Calculated properties

Crystal & Space group & System & Functional & Remark & Result & measured \\
\hline
MnFe4 & P-1 & - & DFT-r2SCAN & - & average DOS within approximately ±0.4 eV of the Fermi level 0.699 states/eV per atom; spin polarisation near the Fermi level 23.77 %; maximum local spin moment 2.470 Bohr magnetons & - \\
YZnGa2 & P4/mmm & neutral Ga-on-Zn antisite, 32-atom cell & r2SCAN+SOC & - & average DOS within approximately ±0.4 eV of the Fermi level 0.311 states/eV per atom & - \\
Ca3PdZn8 & C2/m & Na substituting for Ca (16-fold site), 1 in 9 & DFT-r2SCAN & - & average DOS within approximately ±0.4 eV of the Fermi level 0.386 states/eV per atom & - \\
Mg3Ru & I4/mmm & neutral Ru vacancy defect, supercell size: 32 atoms & DFT-r2SCAN & - & average DOS within approximately ±0.4 eV of the Fermi level 0.508 states/eV per atom & - \\
TaNb14Rh & P4/mmm & neutral Nb vacancy defect (site 4 of 5), supercell size: 32 atoms & r2SCAN+SOC & - & average DOS within approximately ±0.4 eV of the Fermi level 1.007 states/eV per atom & - \\
A15 Mo3Ir & - & Ce-on-Mo substitution, 1/24 substitution & mBEEF & - & average DOS within approximately ±0.4 eV of the Fermi level 1.038 states/eV per atom & - \\
Pd4Ag3Te & I4/mmm & - & HSE12 & - & average DOS within approximately ±0.4 eV of the Fermi level 0.311 states/eV per atom & - \\
L10 CoPt & P4/mmm & - & DFT-r2SCAN & - & average DOS within approximately ±0.4 eV of the Fermi level 0.830 states/eV per atom; spin polarisation near the Fermi level -63.44 %; maximum local spin moment 2.159 Bohr magnetons & ordered moment 1.7 μB (for Co, on a powder) \\
Ca4GaP & P4/mmm & neutral Ga-on-P antisite, 24-atom cell & HSE12s & - & average DOS within approximately ±0.4 eV of the Fermi level 0.502 states/eV per atom & - \\
BaAu2Ga2 & P4/nmm & Al-on-Ga substitution (4-fold site), 1/16 substitution & DFT-HSE06 & - & average DOS within approximately ±0.4 eV of the Fermi level 0.472 states/eV per atom & - \\
Sc2Mn3Al & R-3m & - & DFT-PBEsol & - & average DOS within approximately ±0.4 eV of the Fermi level 0.981 states/eV per atom & - \\
MoP & P3m1 & - & r2SCAN+rVV10+SOC & - & average DOS within approximately ±0.4 eV of the Fermi level 0.393 states/eV per atom & - \\
Pt6AuGa & P4/mmm & neutral Pt vacancy defect (next to 4 Au and 8 Pt), supercell size: 32 atoms & DFT-r2SCAN & - & average DOS within approximately ±0.4 eV of the Fermi level 0.830 states/eV per atom & - \\
Zr6AuBi2 & P31m & - & BLYP & - & average DOS within approximately ±0.4 eV of the Fermi level 0.817 states/eV per atom & - \\
Be6NiZn & R-3m & Fe substituting for Be (next to 10 Be, 1 Ni and 3 Zn), 1 in 24 & r2SCAN+rVV10 & - & average DOS within approximately ±0.4 eV of the Fermi level 0.224 states/eV per atom; spin polarisation near the Fermi level -5.07 %; net μ_spin per cell 2.663 Bohr magnetons; maximum local spin moment 2.196 Bohr magnetons & - \\
LaPt3B & Pm & neutral B-on-Pt antisite (12-fold site), supercell size: 30 atoms & SG4 & - & average DOS within approximately ±0.4 eV of the Fermi level 0.311 states/eV per atom & - \\
MgPt12Ga3 & P4/mmm & neutral Pt-on-Ga antisite (site 2 of 2), supercell size: 32 atoms & WC & - & average DOS within approximately ±0.4 eV of the Fermi level 0.775 states/eV per atom & - \\
NbAuAl2 & P4/mmm & neutral Al-on-Nb antisite, supercell size: 32 atoms & DFT-HSE06 & - & average DOS within approximately ±0.4 eV of the Fermi level 0.315 states/eV per atom & - \\
Pd2Ge & P31m & Ni substituting for Ge (site 1 of 2), 1 in 9 & DFT-r2SCAN & - & average DOS within approximately ±0.4 eV of the Fermi level 0.363 states/eV per atom; spin polarisation near the Fermi level -11.91 %; net μ_spin per cell 1.729 Bohr magnetons; maximum local spin moment 1.230 Bohr magnetons & - \\
Sn4S6SeTe & P3m1 & - & r2SCAN+D3(BJ) & doubtful & average DOS within approximately ±0.4 eV of the Fermi level 0.123 states/eV per atom & - \\
Sr2MnPt3Si4 & C222 & Pd-on-Pt substitution (4-fold site), 1/9 substitution & vdW-DF2 & - & average DOS within approximately ±0.4 eV of the Fermi level 0.565 states/eV per atom; spin polarisation near the Fermi level -6.72 %; net μ_spin per cell 7.93 Bohr magnetons; maximum local spin moment 2.757 Bohr magnetons & - \\
RuNiCu2Al4 & Amm2 & neutral Ni-on-Ru antisite, supercell size: 32 atoms & DFT-r2SCAN & - & average DOS within approximately ±0.4 eV of the Fermi level 0.315 states/eV per atom & - \\
ZrInAl2 & I-4m2 & neutral In-on-Zr antisite, supercell size: 36 atoms & DFT-r2SCAN & - & average DOS within approximately ±0.4 eV of the Fermi level 0.322 states/eV per atom & - \\
Pb6Se5 & C2/m & Ga-on-Pb substitution (site 2 of 2), 1/18 substitution & DFT-PBEsol & - & average DOS within approximately ±0.4 eV of the Fermi level 0.239 states/eV per atom & - \\
Ta2PdS6 & C2/m & Te-on-S substitution (site 2 of 3), 1/18 substitution & r2SCAN+D3(BJ) & - & average DOS within approximately ±0.4 eV of the Fermi level 0.103 states/eV per atom & - \\
Y2IrGa3 & P63/mmc & Si substituting for Ga, 1 in 18 & DFT-r2SCAN & - & average DOS within approximately ±0.4 eV of the Fermi level 0.528 states/eV per atom & - \\
TiTaAlN & P-6m2 & neutral N vacancy, 32-atom cell & MVS & - & average DOS within approximately ±0.4 eV of the Fermi level 0.402 states/eV per atom & - \\
CaHf2Ir2 & I4/mmm & - & DFT-HSE06 & - & average DOS within approximately ±0.4 eV of the Fermi level 0.503 states/eV per atom & - \\
Pd2NiTe6 & P-31m & - & rev-vdW-DF2 & - & average DOS within approximately ±0.4 eV of the Fermi level 0.499 states/eV per atom & - \\
RhCo3Al4 & P4/mmm & - & DFT-PBEsol & - & average DOS within approximately ±0.4 eV of the Fermi level 0.455 states/eV per atom & - \\
Ta2Si & I4/mcm & Co substituting for Ta, 1 in 16 & DFT-HSE06 & - & average DOS within approximately ±0.4 eV of the Fermi level 0.433 states/eV per atom & - \\
fluorite-type AmO2 & - & P-on-O substitution, 1/16 substitution & DFT-r2SCAN & doubtful & average DOS within approximately ±0.4 eV of the Fermi level 0.667 states/eV per atom; spin polarisation near the Fermi level 96.34 % & - \\